Simulation summary

Task: estimate the HSE06 result for Ca2RhLiN in P4/mmm.
Answer: volume per atom 19 Å^3/atom

Q: What does PBEsol give for Sr2Y2NaAgSe6 in Amm2?
A: The volume per atom is 25 Å^3/atom.

Q: What does PET-MAD-S 1.6 (machine-learned potential) give for monoclinic Pb2Cd2S3Te in Cm (-0.8% [010] uniaxial strain)?
A: The volume per atom is 26 Å^3/atom.

Task: estimate the HSE06 result for cubic cesium cadmium trichloride.
Answer: volume per atom 30 Å^3/atom
In experiments on it, the volume is 28.12 Å³/atom (diffraction).

Q: What does rVV10 give for triclinic TaN2F4 in P-1 (+3% [001] uniaxial strain)?
A: The volume per atom is 17 Å^3/atom.

Task: estimate the PBEsol result for monoclinic ordered Zn0.5Cd0.5Sb2 in Pc.
Answer: volume per atom 33 Å^3/atom

Task: estimate the HSE06 result for B19 TiPd.
Answer: volume per atom 15 Å^3/atom
In the lab, TiPd (Pm-3m) shows a volume of 16.08 Å³/atom (diffraction).

Task: estimate the PBEsol result for tetragonal perovskite lead(II) titanate.
Answer: volume per atom 13 Å^3/atom
In the lab, it shows a volume of 12.63 Å³/atom (diffraction).